cubic LuIn$_{3}$ (#221), -2.4% biaxial strain in the (001) plane / PBEsol / theoretical energy gap 0.00 eV [lab value: unstrained LuIn3 (AuCu3 type, Pm-3m): band gap 0 eV (a metal, no gap)]
orthorhombic GeSi$_{2}$N$_{4}$ (#74) / HSE06@PBE / theoretical energy gap 3.16 eV
trigonal HfSSe (#156), +4.5% uniaxial strain along [0001] / GW (G0W0 from PBE) / theoretical energy gap 1.28 eV
rocksalt scandium nitride, +1.5% uniaxial strain along [001], other dimensions held / WC / theoretical energy gap 0.00 eV [lab value: unstrained ScN (Fm-3m): band gap 0.9 eV]
trigonal MgHgZnS$_{3}$ (#156), -2.4% biaxial strain in the (0001) plane / LDA / theoretical energy gap 0.84 eV
trigonal InGa$_{3}$TeSe$_{3}$ (#156) / GW (G0W0 from PBE) / theoretical energy gap 1.05 eV
tetragonal LaSi$_{2}$ (lanthanum disilicide) (#139) / SCAN / theoretical energy gap 0.00 eV [lab value: LaSi2 (I41/amd): band gap 0 eV (a metal, no gap)]
orthorhombic Au$_{2}$PbSb$_{2}$ (#63) / r²SCAN / theoretical energy gap 0.00 eV
tetragonal Sr$_{2}$TiNbO$_{6}$ (#123), +3% biaxial strain in the (001) plane, other dimensions held / LDA / theoretical energy gap 0.00 eV
trigonal CSi$_{3}$ (#143) / HSE06@PBE / theoretical energy gap 0.93 eV
wurtzite lithium bromide, -3% uniaxial strain along [1-100] / r²SCAN / theoretical energy gap 5.58 eV [lab value: unstrained LiBr (rock salt, Fm-3m): band gap 7.6 eV (mostly low-temperature values)]
tetragonal HfTiO$_{4}$ (hafnium titanate) (#115) / LDA / theoretical energy gap 2.30 eV [lab value: HfTiO4 (orthorhombic, Pbcn): optical gap 3.42 eV (film, annealed, indirect allowed transition, XPS Hf:Ti 0.38:0.62, optical absorption)]
monoclinic YSc$_{3}$InN$_{5}$ (#8), +3.6% uniaxial strain along [010] / LDA / theoretical energy gap 0.57 eV
AlB2-type yttrium diboride, -1.5% uniaxial strain along [1-100] / PBEsol / theoretical energy gap 0.00 eV [lab value: unstrained YB2 (P6/mmm): band gap 0 eV (metallic, no gap)]
SrAg4Sb2 (R-3m), on the lattice of SrAg4Bi2 / revPBE / theoretical energy gap 0.00 eV
GaP (gallium phosphide), on the lattice of AlP / GW (G0W0 from PBE) / theoretical energy gap 2.23 eV [lab value: unstrained GaP (zinc-blende, F-43m): band gap 2.3 eV (indirect)]
TaMoCuAl5 (P4/mmm), -3% biaxial strain in the (001) plane / PBEsol / theoretical energy gap 0.00 eV
hexagonal SrSnSe$_{3}$ (#186) / HSE06 (remark: doubtful: the step to a band edge, which was taken from another method's bands, may not hold here) / theoretical energy gap 0.00 eV
tetragonal NaGdO$_{2}$ (#141), +2% biaxial strain in the (001) plane / LDA+U / theoretical energy gap 3.50 eV
w-BN (P63mc), -2.25% biaxial strain in the (0001) plane / PBE / theoretical energy gap 4.99 eV [lab value: unstrained BN (h-BN, P63/mmc): band gap 6.1 eV]
rhombohedral Cd$_{4}$SeTe$_{3}$ (#160), +3% biaxial strain in the (10-10) plane, other dimensions held / optB88-vdW (remark: doubtful: the gap is so narrow that the bands may be crossed or inverted) / theoretical energy gap 0.05 eV
orthorhombic RuIr$_{2}$NbO$_{8}$ (#35), -0.8% uniaxial strain along [001] / vdW-DF-cx / theoretical energy gap 0.00 eV
GeBiSbTe4, free-standing 2D crystal / HSE06@PBE / theoretical energy gap 0.75 eV
VReS4, free-standing 2D crystal / PBE / theoretical energy gap 1.14 eV
tetragonal InGaN$_{2}$ (#115) / GW (G0W0 from PBE) / theoretical energy gap 0.58 eV [lab value: In0.5Ga0.5N (alloy, wurtzite, P63mc): band gap 1.75 eV (film, 295 K, optical absorption)]
trigonal PdMn (#164) / PBEsol (remark: doubtful) / theoretical energy gap 0.00 eV [lab value: PdMn (P4/mmm): band gap 0 eV (metallic, no gap)]
rhombohedral In$_{4}$P$_{3}$As (#166) / PBE / theoretical energy gap 0.00 eV
trigonal HfPd$_{2}$Te$_{4}$Se$_{2}$ (#156), -1.6% biaxial strain in the (0001) plane / vdW-DF-cx / theoretical energy gap 0.00 eV
tetragonal TiNbRu$_{2}$ (#123), -1% biaxial strain in the (001) plane / revTPSS / theoretical energy gap 0.00 eV
orthorhombic ZrGe$_{3}$O$_{8}$ (#21), -0.5% biaxial strain in the (001) plane / HSE06@PBE / theoretical energy gap 3.94 eV
tetragonal GeSc$_{2}$Se$_{2}$Te$_{2}$ (#119), +0.75% biaxial strain in the (001) plane / optB88-vdW (remark: doubtful: the gap is so narrow that the bands may be crossed or inverted) / theoretical energy gap 0.14 eV
tetragonal Pb$_{2}$ZrTiO$_{6}$ (PZT 50/50) (#99), -4.5% biaxial strain in the (001) plane, other dimensions held / LDA / theoretical energy gap 2.15 eV